At the GLLB-SC level, ilmenite CdSnO₃ (+3% [0001] uniaxial strain) shows a theoretical smallest direct gap of 3.114 eV. In the lab, unstrained CdSnO3 (ilmenite, R-3) shows a band gap of 3.07 eV.

According to DFT-PBEsol, Sn₂ZrTiO₆ (space group P4mm, #99) has a theoretical smallest direct gap of 2.245 eV.

At the rev-vdW-DF2 level, W₄Se₃Te₅ (space group P3m1, #156) shows a theoretical smallest direct gap of 0.885 eV.

At the GW (G₀W₀@PBE) level, ZrSn₂S₆ (space group C2/m, #12) shows a theoretical smallest direct gap of 1.870 eV.

At the r2SCAN+rVV10 level, pyrochlore Y₂Zr₂O₇ (under biaxial strain of -1.6% in the (001) plane) shows a theoretical smallest direct gap of 3.221 eV.

At the DFT-HSE06 level, Se (space group P3₁21, #152) shows a theoretical smallest direct gap of 1.048 eV. As measured, it has a smallest direct gap of 1.95 eV (at an unstated temperature).

At the HSE06@PBE level, Pb₂O₃ (space group P2₁/c, #14) shows a theoretical smallest direct gap of 2.115 eV.

According to HSEsol, wurtzite AlAs (space group P63mc) has a theoretical smallest direct gap of 2.467 eV. Experimentally, AlAs (zinc blende, F-43m) has a smallest direct gap of 2.9 eV (photoresponse of surface barrier contact).

According to DFT-r2SCAN, Zr₃HfO₈ (space group Pmmm, #47) has a theoretical smallest direct gap of 3.903 eV.

At the PBE0@PBE level, CdZnTe₂ (space group Pmm2, #25) (under biaxial strain of +1% in the (001) plane) shows a theoretical smallest direct gap of 2.166 eV.

According to mBJ+SOC, β-quartz GeO2 (space group P6222) has a theoretical smallest direct gap of 6.038 eV. In experiments on GeO2 (rutile, P42/mnm), the band gap is 4.68 eV.

According to DFT-PBEsol, GaAlPAs (space group R3m) (-1% biaxial strain in the (11-20) plane) has a theoretical smallest direct gap of 1.256 eV.

At the GW (G₀W₀@PBEsol) level, LiBSiO₄ (space group I4̄, #82) shows a theoretical smallest direct gap of 10.02 eV.

According to GW (G₀W₀@PBE), rock salt LiCl (space group Fm3̄m, #225) has a theoretical smallest direct gap of 9.058 eV. Experimentally, it has a band gap of 9.4 eV (NaCl structure).

According to DFT-HSE06, B₂NP (space group P6̄m2, #187) has a theoretical smallest direct gap of 0.799 eV.

According to DFT-PBEsol, ZrRuN₂ (space group R3̄m, #166) has a theoretical smallest direct gap of 0.686 eV.